DFT results

Crystal; Symmetry; System; measured; Functional; Remark; Result
trigonal LiMnOS; P3m1; -; -; DFT-HSE06; doubtful: the run may have ended in a false, metastable or unconverged electronic or spin state; max. atomic spin moment ms 1.894 μ_B
triclinic CrSb2F12; P-1; -; -; DFT (LDA); -; max. atomic spin moment ms 3.370 μ_B
monoclinic LiMnHf2F11; Cm; -; -; DFT-r2SCAN; -; max. atomic spin moment ms 4.640 μ_B
monoclinic V7BiO12; Cm; -; -; DFT-r2SCAN; -; max. atomic spin moment ms 2.080 μ_B
LuSbV2O8; I-4m2; -; -; PBE+U; -; max. atomic spin moment ms 0.000 μ_B
orthorhombic MnFeP; Pnma; -; ordered moment = 2.6 μB (for Mn); DFT-PBE; -; max. atomic spin moment ms 2.520 μ_B
Hf4Ti4Co7In15; Imm2; -; -; DFT-PBE; -; max. atomic spin moment ms 0.590 μ_B
hexagonal MnSe; P63/mmc; ε_biax = +1% in the (10-10) plane; -; DFT-PBE; -; max. atomic spin moment ms 3.914 μ_B
SrNiC2O6; R-3m; -; -; DFT-r2SCAN; -; max. atomic spin moment ms 1.730 μ_B
Ni3AuO4; P42mc; -; -; PBE+U; -; max. atomic spin moment ms 1.730 μ_B
orthorhombic Rb2MnSe2; Ibam; ε_biax = +1.2% in the (100) plane; -; AM05; -; max. atomic spin moment ms 4.405 μ_B
cubic PbRuO3; Pm-3m; -; -; DFT-HSE06; -; max. atomic spin moment ms 1.359 μ_B
triclinic Li2CoTiO4; P1; P1 atomic arrangement; -; DFT-PBE; "not the ground state; doubtful"; "max. atomic spin moment ms 2.496 μ_B; configurational energy (C2/m ordering taken as zero) 18.59 meV per atom"
K2NiO2; I4/mmm; -3.6% biaxial strain in the (001) plane, other dimensions held; -; DFT-PBEsol; -; "max. atomic spin moment ms 1.198 μ_B; elastic strain energy 12.68 meV per atom; direction-averaged in-plane stress σip (positive for tension) -2.992 GPa"
tetragonal EuPd2Ge2; P4/nmm; -; -; DFT-PBE; -; max. atomic spin moment ms 6.488 μ_B
trigonal HfMoTiO6; P3m1; -; -; DFT-PBEsol; -; max. atomic spin moment ms 1.583 μ_B
tetragonal YNi4Zn8; I4/mmm; -; -; DFT-PBE; -; max. atomic spin moment ms 0.000 μ_B
Sr2ScCoO5; Ima2; -; -; PBE+U; -; max. atomic spin moment ms 2.920 μ_B
MnTiO3-I; -; ε_biax = -4.5% in the (0001) plane; unstrained MnTiO3 (trigonal, R-3): ordered moment = 4.55 μB (for Mn, 4.2 K); rSCAN; -; max. atomic spin moment ms 3.936 μ_B
CoHf3O4F6; Fm-3m; -; -; DFT-r2SCAN; -; max. atomic spin moment ms 2.760 μ_B
tetragonal K2MnF4; I4/mmm; -; ordered moment = 4.54 μB (K2NiF4 type, single crystal, for Mn, 4.2 K, neutron scattering); PBE+U; -; max. atomic spin moment ms 4.606 μ_B
TaTi2MoCN3; P3m1; on the lattice of TaMoW2CN3; -; HSE03; -; max. atomic spin moment ms 0.481 μ_B
LiMnPO4; P-42c; -; LiMnPO4 (Pnma): ordered moment = 4.29 μB (for Mn); LAK; -; max. atomic spin moment ms 4.498 μ_B
rhombohedral Cr2O3; R-3c; uniaxial [11-20] strain of +0.75%; unstrained Cr2O3 (R-3c): ordered moment = 2.8 μB (for Cr, 4.2 K); DFT-PBEsol; -; "max. atomic spin moment ms 2.116 μ_B; elastic strain energy 0.304 meV per atom; σ_uniaxial (tensile > 0) 1.449 GPa"
rhombohedral Li2CoMn3O8; R3m; ε_biax = +0.5% in the (0001) plane; -; PBEsol+U; -; max. atomic spin moment ms 3.049 μ_B
cubic double perovskite Ba2ZnReO6; -; -; -; DFT-PBE; -; max. atomic spin moment ms 0.733 μ_B
KCrS2; R-3m; spins ferromagnetic; KCrS2 (R-3m): ordered moment = 3.04 μB (powder, for Cr, neutron diffraction); PBEsol+U; -; max. atomic spin moment ms 3.130 μ_B
orthorhombic CrVO4; Cmcm; -; ordered moment = 2.1 μB (for Cr, 4.2 K); PBE+U; -; max. atomic spin moment ms 2.930 μ_B
MnCr2O4; I41md; -1.5% biaxial strain in the (100) plane; -; DFT-PBEsol; -; "max. atomic spin moment ms 4.181 μ_B; elastic strain energy 3.820 meV per atom; direction-averaged in-plane stress σip (positive for tension) -3.636 GPa"
tetragonal AuNi2; I4/mmm; magnetic moments reversed on every other (110) plane; -; DFT-PBE; -; max. atomic spin moment ms 0.000 μ_B
tetragonal YNi4Ga8; I4/mmm; -; -; DFT-PBE; -; max. atomic spin moment ms 0.000 μ_B
Pb2TiRuO6; Fm-3m; -; -; DFT-HSE06; -; max. atomic spin moment ms 1.172 μ_B